Simulation summary

crystal	symmetry	system	theory	remark	result	expt.
ordered Mo0.5W0.5S2	-	2D sheet	GGA-PBE	-	conduction band minimum below the vacuum level 4.17 eV	-
rhombohedral Bi2 Te3	R-3m, No. 166	-0.75% (0001) biaxial strain	MS2	-	harmonic average of the effective mass of holes over crystal directions 0.056 m_e	unstrained Bi2 Te3 (R-3m): hole mass 0.21 m_e (300 K)
Hf3TiC4	Pmmm	+2% biaxial strain in the (001) plane, other dimensions held	GGA-PBE	-	electronic density of states near the Fermi level (within about 0.2 eV) 0.140 states/eV per atom	-
orthorhombic Ge1 O4 Zr1	Cmmm, No. 65	-	GGA-PBEsol	-	effective mass of electrons 0.35 m_e	-
rhombohedral Ge1 Mg1 N2	R3m, No. 160	-	GGA-PBE	-	volume 12.3 Å³ per atom	-
orthorhombic ordered ZrSn0.5Ge0.5O4	Cmm2, No. 35	-	GGA-PBEsol	-	calculated density 5.901 g/cm³; mean nearest-neighbour distance 1.984 Å; a-axis lattice constant 6.670 Å; unit cell dimension b 6.691 Å	-
monoclinic ordered LiTa0.5Nb0.5O3	C2, No. 5	-	LDA	doubtful: it includes the strain energy of another functional's geometry	heat of formation -2.90 eV/atom	-
Hf2ZrTaO8	Pmm2	+1% biaxial strain in the (001) plane	GGA-PBE	-	a-axis lattice constant 3.629 Å; unit cell dimension b 3.632 Å; c-axis lattice parameter 10.33 Å; calculated density 9.231 g/cm³; mean nearest-neighbour distance 2.075 Å; minimum distance from Ta to its nearest neighbors 2.054 Å	-
spinel Co3O4	-	-	GGA-PBEsol	not the ground state	volume 9.1 Å³ per atom	volume 9.43 Å³/atom (301 K, diffraction)
tetragonal F6 Hg1 Sn1	P4/mmm, No. 123	-	LDA	-	volume 19.3 Å³ per atom	-
trigonal C1 O8 Si3	P3, No. 143	-	r²SCAN	-	heat of formation -2.45 eV/atom	-
trigonal F6 Rb2 Sn1	P-3m1, No. 164	cell parameters taken from Rb2GeF6	SCAN	-	calculated band gap 6.13 eV	-
cubic Al1 As1 V6	Pm-3, No. 200	-	SevenNet-l3i5 (machine-learned potential)	-	lowest q = 0 optical phonon frequency ν_opt (minus sign if imaginary) 140.0 cm⁻¹	-
rhombohedral Mg1 S1 Se1 Sn1	R3m, No. 160	cell parameters taken from MgPbSSe	GGA-PBEsol	-	mean nearest-neighbour distance 2.765 Å; mean distance d_avg of the 6 nearest atoms from the Sn site 2.955 Å	-
cubic ordered Na0.25Li1.75O	P-43m, No. 215	-	rSCAN	-	volume 8.9 Å³ per atom	-
LiOs2AgO6	R32	-	SCAN	-	calculated band gap 0.00 eV	-